Calculations on K3Cu4S4 (P2/m) with r2SCAN+rVV10 yield a magnetization M of 0.00 μ_B/atom.

Calculations on Cs2LiTaS4 (Fddd) with HSE06 hybrid DFT yield a calculated direct band gap of 3.76 eV and a calculated density of 3.59 g/cc.

Calculations on strontium gallate (Fd-3m) with HSE06 hybrid DFT yield a calculated band gap Eg of 3.80 eV. In experiments on SrGa2O4 (phase not stated), the optical gap is 4.7 eV (optical absorption).

With an independent-particle absorption spectrum (r2SCAN+rVV10, shifted to HSE06's gap), we obtain for S3O8 (P1) (gap: HSE06, wavelength: 589, thickness: 500) a calculated optical absorption edge minus bandgap of 0.17 eV, a spread of the absorption onset energy E_onset between polarisations of 0.09 eV, an absorption coefficient at 589 nm of 0.00 per μm, a photovoltaic efficiency limit for an absorber thickness of 500 nm of 0.0 %, a n(589 nm) of 1.66 and a Δn at 589 nm of 0.138.

Calculations on Mn3As2 (Pn-3m) with r2SCAN+rVV10 yield a magnetization M of 0.00 μ_B/atom. As measured, Mn3As2 (C2/m) has a saturation moment per atom of 0.1938 μB (magnetometry).

With r2SCAN meta-GGA, we obtain for Cs2(ClO4)I (I-42m) a heat of formation of -0.95 eV per atom.

With r2SCAN meta-GGA, we obtain for Y4NiCu3Si4 (Pm) a flat-surface solar absorptance of 51 %, a negative of the ratio of the real to the imaginary part of the permittivity at 633 nm of 0.00, an optical reflectivity at a wavelength of 633 nm of 51 %, a reflectivity difference ΔR between polarisations at λ = 633 nm of 9 points and a principal plasma energy ratio ħω_p,mid/ħω_p,max of 0.92.

With phonons alone in r2SCAN, at 300 K, we obtain for ZrCu2P2 (P-3m1) a r2SCAN electron mean free path at 300 K of 20.1 nm.

Calculations on YbRu2Si2 (I4/mmm) with PBEsol, at 300 K with vibrations yield a PBEsol volume at 300 K including vibrational effects of 16.38 Å³ per atom.

Calculations on Cs2HfAs2 (Ibam) (temperature: 300) with Boltzmann equation in PET-OMAD, on a structure that the potential relaxed and DFT didn't yield a κC/(κP + κC) at 300 K (phonon BTE, ML potential) of 15 %, a 4ph share of the total scattering rate of heat-carrying phonons at 300 K (phonon BTE with an ML potential) of 20 % and a phonon MFP at 50% of cumulative κL at 300 K from the Boltzmann transport equation with an MLIP of 4.7 nm.

Calculations on LaCoGe3 (I4mm) with r2SCAN meta-GGA yield a calculated band gap Eg of 0.00 eV. Experimentally, it has a band gap of 0 eV (a metal, no gap).

With HSE06 hybrid DFT, we obtain for Sc2GeI2 (R-3m) a calculated band gap Eg of 0.41 eV.